LDA predicts that monoclinic PdPtSi2 (P2_1/m, no. 11) has a density of states within about 0.2 eV of the Fermi level of 0.245 states/eV per atom.

HISS gives the (110) surface of Ta5W4 (I4/mmm) (6.8 Å film) (remark: doubtful: the average over energy may be far from the value at the Fermi level itself, and can even change the other way) a density of states within about 0.2 eV of the Fermi level of 0.725 states/eV per atom.

HSE06 predicts that orthorhombic CrB4 (Pnnm, no. 58) has a density of states within about 0.2 eV of the Fermi level of 0.052 states/eV per atom.

PBEsol predicts that the (110) surface of Ti2Mo2Rh (I4/mmm) (4.4 Å film) has a density of states within about 0.2 eV of the Fermi level of 1.329 states/eV per atom.

PBEsol predicts that the (110) surface of ScAu2Al (Fm-3m) (9.2 Å film) has a density of states within about 0.2 eV of the Fermi level of 0.484 states/eV per atom.

PBEsol predicts that trigonal Zn2AgAu2Ca (P-3m1, no. 164) has a density of states within about 0.2 eV of the Fermi level of 0.332 states/eV per atom, a shear modulus (Hill average) of 29.15 GPa, a Young's modulus (Hill average) of 77.50 GPa, an elastic constant C11 of 156.1 GPa, an elastic constant C12 of 90.39 GPa and an elastic constant C13 of 53.20 GPa.

r2SCAN gives the (110) surface of RhPtPd2Ga2 (Pmc21) (7.2 Å film) a density of states within about 0.2 eV of the Fermi level of 0.542 states/eV per atom.

r2SCAN gives the tetragonal RuMnCaGe2(100) surface (I-4m2, no. 119) (8.0-Å-thick slab) a density of states within about 0.2 eV of the Fermi level of 0.441 states/eV per atom, a spin polarisation near the Fermi level of -28.57 % and a largest spin moment on one atom of 3.706 μB.

HSE12s predicts that the orthorhombic ZnIr6Ti5(001) surface (Immm, no. 71) (18.5-Å-thick slab) has a density of states within about 0.2 eV of the Fermi level of 0.522 states/eV per atom.

PBEsol+SOC gives the cubic HfPo(001) surface (Fm-3m, no. 225) (11.9-Å-thick slab) a density of states within about 0.2 eV of the Fermi level of 0.927 states/eV per atom.

r2SCAN predicts that the (11-20) surface of CoNiCu2 (R-3m) (6.2 Å film) has a density of states within about 0.2 eV of the Fermi level of 0.737 states/eV per atom, a spin polarisation near the Fermi level of -60.59 % and a largest spin moment on one atom of 2.056 μB.

PBEsol predicts that CrMnAl (I4mm) has a density of states within about 0.2 eV of the Fermi level of 0.510 states/eV per atom, a mean Fermi velocity of 3.256 10⁵ m/s, a shear modulus (Hill average) of 140.9 GPa, a Young's modulus (Hill average) of 346.5 GPa, an elastic constant C11 of 408.4 GPa and an elastic constant C12 of 105.0 GPa.

PBEsol+U gives tetragonal Ga3CuNd (I4mm, no. 107) a density of states within about 0.2 eV of the Fermi level of 0.270 states/eV per atom, a spin polarisation near the Fermi level of -4.84 % and a largest spin moment on one atom of 3.027 μB. Measurements on Ga3CuNd (I4mm) find an ordered moment of 2.13 μB (single crystal, for Nd, 0.3 K, single-crystal neutron diffraction).

HSEsol gives a (110) thin film of NbTi2Sb (~10 Å thick, indexed on the ordered crystal's axes, outermost Sb replaced by P) a density of states within about 0.2 eV of the Fermi level of 0.611 states/eV per atom.

HSE06+D3(BJ) predicts that monoclinic OsKOBr4 (C2/m, no. 12) has a density of states within about 0.2 eV of the Fermi level of 0.066 states/eV per atom, a spin polarisation near the Fermi level of 81.26 % and a largest spin moment on one atom of 0.419 μB.

r2SCAN predicts that the hexagonal IrLi2Si3(10-10) surface (P6_3/mmc, no. 194) (12.9-Å-thick slab) has a density of states within about 0.2 eV of the Fermi level of 0.230 states/eV per atom.

PBEsol predicts that the orthorhombic In6Rh5(001) surface (Immm, no. 71) (20.3-Å-thick slab) has a density of states within about 0.2 eV of the Fermi level of 0.455 states/eV per atom.

HISS+SOC predicts that the (100) surface of Ba4Sr3Ca2 (C2/m) (9.0 Å film) has a density of states within about 0.2 eV of the Fermi level of 1.641 states/eV per atom.

HSE06 gives the (11-20) surface of MoRu4Co (P-6m2) (8.1 Å film) a density of states within about 0.2 eV of the Fermi level of 0.664 states/eV per atom, a spin polarisation near the Fermi level of -0.53 % and a largest spin moment on one atom of 2.235 μB.

rVV10 predicts that the tetragonal Ir2USi2(100) surface (P4/nmm, no. 129) (6.1-Å-thick slab) (remark: not the ground state) has a density of states within about 0.2 eV of the Fermi level of 1.177 states/eV per atom, a spin polarisation near the Fermi level of 42.73 % and a largest spin moment on one atom of 2.150 μB.

HSE06 gives the orthorhombic Co3Fe2Mn(010) surface (Cmmm, no. 65) (12.0-Å-thick slab) a density of states within about 0.2 eV of the Fermi level of 0.322 states/eV per atom, a spin polarisation near the Fermi level of -10.73 % and a largest spin moment on one atom of 4.189 μB.

HISS+SOC gives the (110) surface of TiNbPdZn (P4mm) (4.0 Å film) (remark: doubtful) a density of states within about 0.2 eV of the Fermi level of 0.633 states/eV per atom.

r2SCAN+SOC predicts that the triclinic HgIn6Te4(110) surface (P-1, no. 2) (12.1-Å-thick slab) has a density of states within about 0.2 eV of the Fermi level of 0.241 states/eV per atom.

vdW-DF predicts that the hexagonal Sn2Ni4YLa(11-20) surface (P-6m2, no. 187) (6.5-Å-thick slab) has a density of states within about 0.2 eV of the Fermi level of 0.846 states/eV per atom.